Computed values

Within r2SCAN, Cd$_{3}$Ti$_{2}$ in Fdd2 is found to have a density of states within about 0.2 eV of the Fermi level of 0.649 states/eV per atom, a spin polarisation near the Fermi level of -7.69 % and a largest spin moment on one atom of 1.050 μB. CdHgSSe in P3m1 was studied in Stillinger-Weber (force field), where its shear modulus (Hill average) equals 27.75 GPa, its Young's modulus (Hill average) equals 72.10 GPa, its elastic constant C11 equals 99.89 GPa, its elastic constant C12 equals 42.83 GPa, its elastic constant C13 equals 37.82 GPa and its elastic constant C33 equals 102.1 GPa. fergusonite TaLuO$_{4}$ in C2/c (+1% isotropic strain within the (100) plane) was studied in PET-OMat-S (machine-learned potential), where its energy relative to the unstrained cell equals 2.387 meV/atom and its mean in-plane stress, positive in tension equals 3.075 GPa. C$_{3}$H$_{9}$ClPb in P2$_{1}$/m (under 4 GPa pressure) was studied in HSE06+BSE, where its refractive index at 589 nm with excitons equals 2.026. Within r2SCAN, Zn$_{4}$MgSe$_{2}$Te$_{3}$ in R3m (+2% strain along the [11$\bar{2}$0] axis, no transverse cell relaxation) is found to have a mean electron effective mass of 0.14 electron masses. In3As2Sb in P31m was studied in PET-OMat-S+D3(BJ) (machine-learned potential), where its lowest optical phonon at the zone centre (negative if imaginary) equals 31.78 cm⁻¹. Within PBEsol, Al4PAsSb2 in I-42m is found to have a calculated smallest direct gap of 0.939 eV. PtRaCl$_{6}$ in R$\bar{3}$m was studied in SG4, where its calculated band gap equals 1.58 eV. Within TPSSh, cubic K$_{2}$GeF$_{6}$ is found to have a calculated band gap of 8.01 eV. PdGeSe4 in P2/m was studied in rev-vdW-DF2, where its calculated band gap equals 0.00 eV. In the lab, AlN (F-43m) shows a smallest direct gap of 5.93 eV (film, spectroscopic ellipsometry). Within WC, B1 AlN (uniaxially strained by -3% along [110]) is found to have a calculated smallest direct gap of 5.927 eV. Within r2SCAN, Li$_{2}$BaGeSSe$_{3}$ in P1 is found to have a volume of 25.0 Å³ per atom. SnGaZnSb$_{3}$ in Imm2 was studied in r2SCAN, where its lattice constant a equals 4.431 Å, its lattice constant b equals 4.453 Å, its lattice constant c equals 18.70 Å, its density equals 5.573 g/cm³ and its mean distance to the nearest neighbour equals 2.680 Å. Within PBEsol, Sn$_{2}$CuAg$_{2}$Pt in Immm is found to have a density of 10.78 g/cm³, a mean distance to the nearest neighbour of 2.719 Å, a lattice constant a of 3.908 Å, a lattice constant b of 4.291 Å, a lattice constant c of 13.08 Å and a mean distance from the Pt site to its 12 nearest neighbours of 2.827 Å. An isolated sheet of VI$_{3}$ was studied in PBEsol, where its largest spin moment on one atom equals 1.934 μB. Sn$_{2}$ZrHf$_{2}$S$_{10}$ in P$\bar{3}$m1 was studied in optB88-vdW, where its calculated smallest direct gap equals 1.563 eV. SrSi$_{4}$O$_{9}$ in P$\bar{6}$c2 (constrained to the BaSi$_{4}$O$_{9}$ lattice) was studied in GW (G0W0@PBEsol), where its calculated band gap equals 6.64 eV. Al$_{3}$Fe$_{2}$RhZr$_{3}$ in P$\bar{6}$2m was studied in r2SCAN, where its bulk modulus equals 153 GPa. Within HLE16, Ag$_{4}$TeO$_{4}$S in P2$_{1}$3 is found to have a calculated band gap of 1.71 eV. BaMnOsO6 in P312 (-4.5% biaxial strain in the (0001) plane, other dimensions held) was studied in HSE06 (remark: doubtful), where its net magnetic moment equals 0.11 μB per atom. Within CHGNet 0.3.0 (machine-learned potential), Sc$_{5}$Sb in Cmmm (under 0.5 GPa pressure) is found to have a volume of 23.3 Å³ per atom. Mg4ZnGa in P4/mmm was studied in LDA (VWN), where its density of states within about 0.2 eV of the Fermi level equals 0.392 states/eV per atom. GeO$_{2}$ in C2/m was studied in HSE06 (remark: doubtful), where its hole mass (harmonic mean over directions) equals 3.473 m_e. Within OFR2, HfAl2Ta6C6 in Immm is found to have a calculated band gap of 0.00 eV.